formula & symmetry & theory & remark & bulk modulus [GPa] & expt. \\
\hline
Ca4SnGeTe6 & C2/m & DFT-PBEsol & - & 43 & - \\
PdAg5Sn2 & #156 & DFT-HSE06 & - & 74 & - \\
InGa3 & I4/mmm & PET-OMat-S (machine-learned potential) & - & 44 & - \\
Zr7TaC4N4 & Pm & MACE-MPA-0 (machine-learned potential) & - & 237 & - \\
Co2NiPtB4 & #8 & PET-OMat-S (machine-learned potential) & - & 275 & - \\
Pd7Au2 & C2/m & DFT-PBEsol & - & 198 & - \\
ordered MgGe0.5Si0.5As2 & #82 & DFT-r2SCAN & - & 63 & - \\
Cs2GeI4 & #139 & DFT-PBEsol & - & 15 & - \\
WRh5 & #189 & MACE-MPA-0 (machine-learned potential) & - & 293 & - \\
K4MgCdSn2 & P-6m2 & DFT-PBEsol & - & 14 & - \\
BaAl4O7 & P63/m & DFT-HSE06 & - & 167 & - \\
HfGeO4 (hafnium germanate) & #18 & DFT-PBEsol & - & 212 & HfGeO4 (I41/a): bulk modulus = 242 GPa (high-pressure angle-dispersive powder X-ray diffraction) \\
Ag2SiS3 & Cmc21 & PET-OMat-S (machine-learned potential) & - & 53 & - \\
ScVO4 (scandium orthovanadate) & #63 & MACE-MPA-0 (machine-learned potential) & - & 77 & ScVO4 (zircon, I41/amd): bulk modulus = 178 GPa (300 K, high-pressure powder XRD) \\
Sr3Ca5 & Cmmm & PET-OMat-S (machine-learned potential) & - & 14 & - \\
SrMgGa & #62 & PET-OMat-S (machine-learned potential) & - & 31 & - \\
La2PbI2 & R-3m & rVV10 & - & 24 & - \\
TaMoC2 & #3 & DFT-PBEsol & - & 338 & - \\
ordered Hf0.5Zr0.5Cu3 & #148 & MACE-MPA-0 (machine-learned potential) & - & 132 & - \\
Ge5SiC & #44 & MACE-MPA-0 (machine-learned potential) & - & 79 & - \\
Ta3NbC & #12 & PET-OMat-S (machine-learned potential) & - & 204 & - \\
CdHg2STe2 & #44 & PET-OMat-S (machine-learned potential) & - & 37 & - \\
Li3MnPt4Sn4 & P-43m & DFT-r2SCAN & not the ground state & 92 & - \\
Mg6SeSTe4 & #8 & PET-OMat-S+D3(BJ) (machine-learned potential) & - & 42 & - \\